Calculated properties

SevenNet-l3i5+D3(BJ) (machine-learned potential) run on strontium lead titanium oxide (SrPbTi₂O₆) (space group No. 38) finished: formation enthalpy = -2.80 eV per atom
PW91 run on wurtzite BN, [0001] axis strained uniaxially by +1% finished: computed direct band gap = 8.267 eV [measured: BN (hexagonal (layered), P63/mmc): smallest direct gap 6.42 eV (film, 300 K, photocurrent excitation spectroscopy)]
WC run on Sr2ZrSnO6 (space group I4/m) finished: me* = 0.49 m_0
r2SCAN run on Ca3BN3 (space group P4/mmm) finished: formation enthalpy = -1.27 eV per atom
rev-vdW-DF2 run on Pt₃PdGeSi₃ (space group No. 6), (010) biaxial strain, ε = +1% finished: average DOS within approximately ±0.2 eV of the Fermi level = 0.260 states/eV per atom, energy relative to the unstrained structure = 2.007 meV/atom, average in-plane stress (tensile positive) = 1.967 GPa
SevenNet-l3i5 (machine-learned potential) run on LaRe3Si2 (space group P6/mmm) (remark: doubtful: it relaxed to a cell whose proportions differ from the given one's by over 8%; without LO-TO splitting) finished: highest phonon wavenumber at q = 0 (without LO–TO splitting) = 383 cm^-1
r2SCAN run on Ga2AlAs3 (space group P3m1), on the lattice of Ga2AlP3 finished: avg. NN distance rNN = 2.363 angstrom, ⟨dNN⟩ (As site, 4-fold coordination) = 2.365 angstrom
PBE run on strontium lead fluoride (SrPbF₄) (space group No. 166), (0001) biaxial strain, ε = -1% finished: me* = 0.61 m_0
PET-MAD-S 1.6 (machine-learned potential) run on Na₄PNCl₂ (space group No. 156) finished: cell volume per atom = 20.7 Å3/atom
MACE-MPA-0 (machine-learned potential) run on Y₂HfSiO₇ (space group No. 8) finished: bulk modulus B0 = 106 GPa
PBEsol run on TaZrCN (space group No. 156), [1-100] axis strained uniaxially by -1.2% finished: avg. transverse strain εT = 0.272 %
PBE run on intermetallic NiFe (space group No. 221) finished: average DOS within approximately ±0.2 eV of the Fermi level = 1.576 states/eV per atom, mean Fermi speed = 2.450 10⁵ m/s, spin polarization P close to the Fermi level = -81.58 %, largest single-site spin moment (m_max) = 2.790 Bohr magnetons [measured: Fe0.5Ni0.5 (alloy, Fm-3m): ordered moment 2.6 μB (for Fe, neutron diffraction and magnetometry)]
PBEsol run on intermetallic SrIrCd₄ (space group No. 51), (001) biaxial strain, ε = +1.5% finished: average DOS within approximately ±0.4 eV of the Fermi level = 0.444 states/eV per atom, energy relative to the unstrained structure = 2.443 meV/atom, average in-plane stress (tensile positive) = 1.172 GPa
r²SCAN+rVV10 run on intermetallic TiMoCo (space group No. 46) finished: average DOS within approximately ±0.2 eV of the Fermi level = 0.980 states/eV per atom
PET-OMat-S (machine-learned potential) run on intermetallic YHfFe₄ (space group No. 216) finished: vL (polycrystal) = 4.181 km/s, isotropic aggregate VS = 2.387 km/s, Debye temperature (elastic) = 321.4 K
PBE run on Lu3InN4 (space group I4/mmm) (remark: doubtful: it includes the strain energy of another functional's geometry) finished: formation enthalpy = -1.46 eV per atom
PET-OMat-S+D3(BJ) (machine-learned potential) run on cadmium zinc sulfide (CdZn₂S₃) (space group No. 44), +1% (100) biaxial strain, out-of-plane dimension fixed finished: energy relative to the unstrained structure = 2.104 meV/atom, average in-plane stress (tensile positive) = 1.566 GPa
LDA run on B₂NP (space group No. 160), (11-20) biaxial strain, ε = -0.8% finished: energy relative to the unstrained structure = 2.092 meV/atom, average in-plane stress (tensile positive) = -4.989 GPa
LDA run on intermetallic Zr₂Co₂In (space group No. 127) (remark: doubtful: it includes the strain energy of another functional's geometry) finished: formation enthalpy = -0.43 eV per atom
HSEsol run on cubic PbTiO₃ (space group No. 221), Pmmm initial structure finished: computed direct band gap = 2.660 eV
SCAN run on ruthenium vanadium oxide (RuVO₄) (space group No. 65) finished: average DOS within approximately ±0.2 eV of the Fermi level = 0.564 states/eV per atom
r2SCAN run on vanadium tin platinum selenide (VSnPtSe₆) (space group No. 156), (0001) biaxial strain, ε = -1% finished: magnetic moment = 0.14 μB/atom
PBE run on scandium gallium nitride (Sc₂GaN₃) (space group No. 164), (0001) biaxial strain, ε = -1.5% (remark: without LO-TO splitting) finished: highest phonon wavenumber at q = 0 (without LO–TO splitting) = 650 cm^-1
LDA run on intermetallic Ti₂CuAl (space group No. 123) finished: average DOS within approximately ±0.2 eV of the Fermi level = 1.006 states/eV per atom
PBEsol run on hafnium zirconium carbide (HfZr₃C₄) (space group No. 12), (010) biaxial strain, ε = -3% finished: average DOS within approximately ±0.2 eV of the Fermi level = 0.145 states/eV per atom
PBE+U run on calcium vanadium ruthenium oxide (Ca₃VRuO₇) (space group No. 107) finished: formation enthalpy = -2.67 eV per atom
PBE run on TaNbN2 (space group P-6) finished: cell volume per atom = 11.6 Å3/atom
HSE06+D3(BJ) run on TiSiC₂ (space group No. 160) finished: computed energy gap = 2.06 eV
vdW-DF run on RuIrO4 (space group P21/c) finished: average DOS within approximately ±0.4 eV of the Fermi level = 0.580 states/eV per atom
revPBE run on cesium silver oxide (CsAg₃O₂) (space group No. 164) finished: mh* (harmonic average over directions) = 0.888 m_0
HSEsol run on Al₅P₂As₃ (space group No. 8), in the Ga₅P₂As₃ lattice finished: computed direct band gap = 3.016 eV
PBE+D3(BJ) run on zinc-blende AlAs (space group F-43m), at 2 GPa finished: computed direct band gap = 2.199 eV [measured: AlAs (zincblende, F-43m) at ambient pressure: smallest direct gap 3.14 eV (300 K, transmission)]